Calculated properties

compound; symmetry; method; volume per atom [Å^3/atom]; observed
Rh3 Sb1 Sn2; P-62m, no. 189; DFT (PBEsol); 19.2; -
Ca2Pb3Si3O11; P-6; r2SCAN meta-GGA; 15.2; -
Ca4 S5 Sn3; I4/mmm, no. 139; r2SCAN+rVV10; 24.9; -
tantalum dioxide bromide (TaO2Br); P4/mmm, no. 123; r2SCAN meta-GGA; 20.9; -
N1 Si1 Ti2; P63/mmc, no. 194; r2SCAN meta-GGA; 12.2; -
Hg7Se2; P-4m2; r2SCAN+rVV10; 26.6; -
Cd1 Se1 Te1 Zn1; R3m, no. 160; r2SCAN+rVV10; 28.2; -
Mg5Ge2N6; Pmma; HSE06 hybrid DFT; 11.8; -
Cs1 O24 Ti4 Tl1 V6; P21, no. 4; r2SCAN+U; 15.5; -
Lu1 S3 Sr2; P-3m1, no. 164; r2SCAN meta-GGA; 24.2; -
Er1 Hg2 Li1; Fm-3m, no. 225; r2SCAN meta-GGA; 21.3; -
Cu1 Ga1 Ge1 P4 Si1; I-4, no. 82; HSE06 hybrid DFT; 19.0; -
Al4 W1; Cm, no. 8; r2SCAN meta-GGA; 15.8; -
Li1 Mg4 O12 V3; I-42d, no. 122; HSE06 hybrid DFT; 11.1; volume 11.17 Å³/atom (diffraction)
Be3 Ni1; I4/mmm, no. 139; r2SCAN meta-GGA; 8.3; -
Li2LuYFe2H12; P3m1; r2SCAN meta-GGA; 8.0; -
Cu2 Ni2 Y1 Zn1; Cmmm, no. 65; r2SCAN meta-GGA; 14.3; -
C1 Ga1 Ta3 Zn2; Fd-3m, no. 227; r2SCAN meta-GGA; 14.2; -
Bi2 Ca1 Mg2; P-3m1, no. 164; HSE06 hybrid DFT; 30.1; volume 29.76 Å³/atom (diffraction)
Sb2 Sn3 Te2; R-3m, no. 166; vdW-DF3-opt2; 30.1; -
Y2Mn3Fe; R-3m; r2SCAN meta-GGA; 19.4; -
beta-VO(PO4); Pnma; r2SCAN+U; 11.9; volume 11.87 Å³/atom (diffraction)
I4 Mg1 Pd1; P-1, no. 2; DFT-LDA; 31.4; -
Ge1 Li1 Nb1 O5; P21/c, no. 14; r2SCAN+rVV10; 12.5; Ge1 Li1 Nb1 O5 (Pnma): volume 12.18 Å³/atom (diffraction)
B2AsP; R3m; r2SCAN+rVV10; 12.6; -
Al1 As2 Be1 K1; I-4m2, no. 119; r2SCAN+rVV10; 21.6; -
Cs1 Cu3 O2; P-3m1, no. 164; r2SCAN meta-GGA; 21.0; volume 21.65 Å³/atom (diffraction)
lithium indium disulfide (LiInS2); R-3m, no. 166; r2SCAN meta-GGA; 18.8; LiInS2 (Pna21): volume 22.43 Å³/atom (diffraction)
Pt3Bi2Sb; P63/mmc; r2SCAN+rVV10; 22.1; -
NiBe2Al4; Cmcm; r2SCAN meta-GGA; 12.6; -
C2 Hf1 Nb1; R-3m, no. 166; r2SCAN meta-GGA; 11.8; -
La3 N2 Zn1; P63/mmc, no. 194; r2SCAN meta-GGA; 22.1; -